First-principles data

With EAM (force field), we obtain for Cu3Al5 (No. 12) (at 16 gigapascals) a mean atomic volume of 12.3 Å³ per atom.
Calculations on Ca5Li2 (No. 15) with PBEsol yield a ΔHf of 0.04 eV/atom.
Calculations on CoRh2Se4 (No. 12) (sheared by +5.4% between the [001] and [010] axes) with HSE06 yield a maximum local spin moment of 1.377 Bohr magnetons.
With PET-OMat-S+D3(BJ) (machine-learned potential), we obtain for HfSn2SSe5 (P3m1) a ΔHf of -0.75 eV/atom.
With GFN1-xTB (tight binding), we obtain for WMoS4 (Cm) (remark: doubtful: it relaxed to a cell whose proportions differ from the given one's by over 8%) a calculated Eg of 1.42 eV. As measured, WMoS4 (alloy, P63/mmc) has a band gap of 1.4 eV (photoluminescence at ambient conditions).
With PBEsol, we obtain for Mn3Fe3PdNi (No. 63) (at 1.5 gigapascals) a mean density of states in a window of roughly ±0.4 eV centred on EF of 1.144 states/eV per atom, a spin polarization around the Fermi energy of 15.20 % and a maximum local spin moment of 2.902 Bohr magnetons.
With WC, we obtain for NiTaNb2W4 (No. 12) ((001) biaxial strain, ε∥ = -3%, ε⊥ = 0) a mean density of states in a window of roughly ±0.2 eV centred on EF of 0.751 states/eV per atom.
Calculations on Ir5Ni (No. 38) (at 8 gigapascals) with r2SCAN yield a lattice parameter along the a axis of 4.337 Å, a lattice parameter b of 2.700 Å, a c-axis length of 13.85 Å, a ρ of 20.88 g/cm^3, a mean nearest-neighbour (NN) spacing of 2.629 Å and a shortest Ir nearest-neighbour distance of 2.607 Å.
With PBEsol, we obtain for Mg5SeTe4 (No. 82) a lowest zone-center optical phonon frequency (negative if imaginary) of 58.22 cm⁻¹, an ε∞ (isotropic average) of 5.474, a mean long-wavelength refractive index of 2.340 and an optical birefringence (extraordinary minus ordinary) of -0.002.
With PET-OMat-S (machine-learned potential), we obtain for PbZn4Se2Te3 (I-4m2) a ΔHf of -0.46 eV/atom.
With EAM (force field), we obtain for Fe2NiPd (No. 123) an elastic constant C44 of 77.60 GPa, an isotropic Poisson ratio (VRH) of 0.356, an isotropic aggregate VP of 4.770 km s⁻¹, a transverse elastic wave velocity in the polycrystal of 2.253 km s⁻¹ and a Debye characteristic temperature from elastic data of 325.6 K.
Calculations on Nb6Mo5Pt (Immm) with SOGGA11 yield a mean density of states in a window of roughly ±0.4 eV centred on EF of 0.599 states/eV per atom.